First-principles data

trirutile ZnTa2O6 by DFT (PBEsol) → mean atomic volume 11.4 Å³/atom; vs measured: ZnTa2O6 (Pbcn): volume 11.32 Å³/atom (diffraction)
LaRhAs in P6_3/mmc, hexagonal by DFT (PBEsol) → mean atomic volume 21.3 Å³/atom; vs measured: LaRhAs (I41md): volume 21.84 Å³/atom (diffraction)
Rb2CsIrO6 in Fm-3m, cubic by DFT (PBEsol) → mean atomic volume 20.1 Å³/atom
vacancy-ordered double perovskite Cs2HfBr6, I4/m symmetry prior to optimization by r2SCAN+D3(BJ) → mean atomic volume 35.2 Å³/atom
BaGe2F6 in Immm, orthorhombic by PET-MAD-S 1.6 (machine-learned potential) → mean atomic volume 16.7 Å³/atom
Li3AgCl4 in R3m, +2% biaxial strain in the (0001) plane by DFT (PBEsol) → mean atomic volume 21.9 Å³/atom
Sn2Sb2Te3Se2 in Cm, monoclinic by DFT (r2SCAN) → mean atomic volume 32.0 Å³/atom
Mg2BrI3 in Pm, monoclinic, +1.5% uniaxial deformation along [010] by r2SCAN+D3(BJ) → mean atomic volume 32.9 Å³/atom
SnSi4C in Imm2, at 4 GPa by PET-OMat-S (machine-learned potential) → mean atomic volume 18.0 Å³/atom
Ti2NiSi in P4/mmm, tetragonal by DFT (PBEsol) → mean atomic volume 13.4 Å³/atom
anatase-type ZrO2 in I4_1/amd, tetragonal, (110) biaxial strain, ε = +1.2% by rigid-ion Morse (force field) → mean atomic volume 14.4 Å³/atom; vs measured: unstrained ZrO2 (P21/c): volume 11.88 Å³/atom (diffraction)
Pb2CdSnTe4 in P2/m by DFT (PBEsol) → mean atomic volume 31.1 Å³/atom
NbRu2In in I4/mmm, tetragonal by DFT (PBEsol) → mean atomic volume 15.7 Å³/atom
RbICl2 in R-3m, rhombohedral by SG4 → mean atomic volume 33.7 Å³/atom
K2PtC2 in P-3m1, trigonal by hybrid DFT (HSE06) → mean atomic volume 24.2 Å³/atom
MgAl2Se4 in R-3m, rhombohedral by rVV10 → mean atomic volume 24.8 Å³/atom
Pb2ZnSSe2 in Imm2, orthorhombic by HSEsol+SOC → mean atomic volume 23.9 Å³/atom
Mg2ScZn6 in P6/mmm, hexagonal by DFT (PBEsol) → mean atomic volume 16.4 Å³/atom
Ag3AuSe2 in R32, rhombohedral by DFT (PBEsol) → mean atomic volume 24.6 Å³/atom; vs measured: Ag3AuSe2 (I4132): volume 20.52 Å³/atom (diffraction)
Pd2PtSn4 in C2/m, monoclinic by hybrid DFT (HSE06) → mean atomic volume 20.5 Å³/atom
ScTi2B4 in Immm, orthorhombic by DFT (r2SCAN) → mean atomic volume 10.3 Å³/atom
Li3AgTe in P6_3/m, hexagonal by DFT (r2SCAN) → mean atomic volume 22.5 Å³/atom
MgLaCu2 in R-3m by r2SCAN+SOC → mean atomic volume 20.9 Å³/atom
gamma-Ge3N4 in Fd-3m, -1.5% uniaxial strain along [111] by DFT (PBEsol) → mean atomic volume 9.9 Å³/atom